First-principles data

SiO2 [Ima2] (+0.8% biaxial strain in the (001) plane) was studied in HSE06@PBE, where its calculated direct band gap equals 7.610 eV. When unstrained SiO2 (P42/mnm) is measured, the optical gap is 8.75 eV (single crystal, 290 K, optical absorption threshold).

VGeSn [Fdd2] was studied in DFT-PBEsol, where its ΔHf equals -0.02 eV atom⁻¹.

Within optB88-vdW, La3Zn [Pm-3m] (remark: doubtful) is found to have an average Fermi velocity of 3.313 10⁵ m/s.

Within DFT-PBE, γ-TiCu (at 4 GPa) is found to have a DOS near EF (about ±0.2 eV) of 0.602 states/eV per atom and an average Fermi velocity of 3.772 10⁵ m/s.

Zr2TiNiSi4 [Pm] was studied in DFT-PBE, where its calculated electronic band gap equals 0.00 eV.

Fe2PtPd3Ni2 [Amm2] (+3.6% uniaxial strain along [010], other dimensions held) was studied in DFT-PBEsol, where its avg. NN distance rNN equals 2.591 Å, its d_min(Pd–first shell) equals 2.594 Å and its longest Pd bond length in the first coordination shell equals 2.814 Å.

Within PET-OMat-S (machine-learned potential), baddeleyite (ZrO2) (+2% biaxial strain in the (001) plane, other dimensions held) is found to have an elastic strain energy of 13.69 meV/atom and an average in-plane stress (σxx + σyy)/2 (tensile > 0) of 8.557 GPa.

Within SevenNet-l3i5+D3(BJ) (machine-learned potential), Mg3ZnO4 [Cmmm] is found to have an E − E(R-3m) of -2.20 meV/atom.